Calculated properties

Formula, Symmetry, measured, Method, Result
SrGaAlO4, P2_1, -, "r²SCAN, averaged at 300 K", average hole effective mass 14.14 m₀
RbAg3Se2, C2/m, volume 24.75 Å³/atom (diffraction), r²SCAN+rVV10, atomic volume 24 Å3/atom